cubic TaSi3Ge4 (P-43m) by r²SCAN+rVV10 -> density of states within about 0.2 eV of the Fermi level 0.442 states/eV per atom
tetragonal cesium rubidium osmium oxide CsRbOs4O12 (I-4m2) by DFT (PBE) (remark: doubtful: it includes the strain energy of another functional's geometry) -> energy of formation -1.2 eV/atom
AgLiClBr (P3m1) by PBE+D4 (remark: without LO-TO splitting) -> top optical phonon 242 cm-1
trigonal GaBaGeH (P3m1) by hybrid DFT (HSE06) -> computed smallest direct gap 0.975 eV
orthorhombic VGeO4 (Cmmm) by SevenNet-l3i5 (machine-learned potential) -> lowest optical phonon at the zone centre (negative if imaginary) 161.7 cm⁻¹
Ruddlesden–Popper Ti3La2Li2O10 by DFT (r2SCAN) -> mean electron mass 0.62 m_e
Cu2InAlO4 (P-3m1) by hybrid DFT (HSE06) -> computed smallest direct gap 3.148 eV
trigonal Ge7Si (P3m1), [11-20] axis strained uniaxially by -1.5% by DFT (PBEsol) -> lattice constant a 3.987 Å, lattice constant c 13.11 Å, density 4.986 g/cm³, mean distance to the nearest neighbour 2.430 Å, shortest distance from Ge to its first shell of neighbours 2.416 Å, longest distance from Ge to its first shell of neighbours 2.472 Å
Sn2Ge2SSe3, nanosheet, biaxially strained in plane by -0.5% by rev-vdW-DF2 -> mean distance to the nearest neighbour 2.591 Å, height between the outermost atoms 8.365 Å, shortest distance from Ge to its first shell of neighbours 2.418 Å, longest distance from Ge to its first shell of neighbours 2.650 Å
hexagonal close-packed Y by DFT (r2SCAN) -> lattice constant a 3.685 Å, lattice constant c 5.703 Å, density 4.403 g/cm³, mean distance to the nearest neighbour 3.558 Å, shortest distance from Y to its first shell of neighbours 3.558 Å, longest distance from Y to its first shell of neighbours 3.685 Å; vs expt.: a = 3.648, c = 5.732 Å (literature value to which the La-Y film series was scaled), density 4.47 g/cm³ (hcp, 293 K)
orthorhombic FeAuOSe (Cmme) by DFT (PBEsol) (remark: doubtful: it includes the strain energy of another functional's geometry) -> energy of formation -0.3 eV/atom
ZnCdGaAl3O8 (R3m), +1.5% biaxial strain in the (0001) plane by MACE-MPA-0 (machine-learned potential) -> energy relative to the unstrained cell 4.961 meV/atom, mean in-plane stress, positive in tension 4.886 GPa
rhombohedral AlMo3 intermetallic (R-3m) by DFT (PBE) -> density of states within about 0.2 eV of the Fermi level 0.827 states/eV per atom, mean Fermi velocity 4.274 10⁵ m/s
orthorhombic SnSiO4 (Cmmm), keeping the SnGeO4 lattice by DFT (PBEsol) -> elastic Debye temperature 653.5 K
monoclinic tantalum niobium tungsten carbide TaNb2W3C5 (Cm), +1% equibiaxial strain in (010) by DFT (PBEsol) -> volume 12 Å³/atom
monoclinic molybdenum tungsten nitride Mo3W5N8 (C2/m) by MACE-MPA-0 (machine-learned potential) -> volume 10 Å³/atom
orthorhombic sodium lanthanum titanium oxide NaLaTi2O6 (Imm2) by DFT (r2SCAN) -> energy of formation -3.4 eV/atom
TiO2(B) (C2/m) by DFT (PBE) -> lowest optical phonon at the zone centre (negative if imaginary) 116.2 cm⁻¹
hexagonal tantalum silicide TaSi2 (P6/mmm) by DFT (PBEsol) -> shear modulus (Hill average) 48.78 GPa, Young's modulus (Hill average) 133.8 GPa, energy relative to the P6422 structure 501.2 meV/atom, Poisson's ratio (Hill average) 0.372; vs expt.: TaSi2 (P6222): Poisson's ratio 0.1892 (single crystal, resonant ultrasound spectroscopy); TaSi2 (P6422): shear modulus 151 GPa (295 K, resonant ultrasound spectroscopy), Young's modulus 359 GPa (295 K, resonant ultrasound spectroscopy)
tetragonal lead zinc fluoride Pb2ZnF6 (I4/mmm) by rVV10 -> mean electron mass 0.83 m_e
vacancy-ordered double perovskite Cs2TeCl6, +1% equibiaxial strain in (001) by DFT (PBEsol) -> energy relative to the unstrained cell 0.343 meV/atom, mean in-plane stress, positive in tension 0.169 GPa
orthorhombic TiZrGe2S8 (Immm) by MACE-MPA-0 (machine-learned potential) (remark: without LO-TO splitting) -> top optical phonon 360 cm-1
cubic cadmium tantalum oxide Cd2Ta2O7 (Fd-3m), [110] axis strained uniaxially by +1% by GLLB-SC -> computed band gap 4.1 eV; vs expt.: unstrained Cd2Ta2O7 (Fd-3m): band gap 3.35 eV
orthorhombic silver lithium tantalum sulfide AgLiTa2S6 (Cmmm) by MACE-MPA-0 (machine-learned potential) -> energy of formation -0.6 eV/atom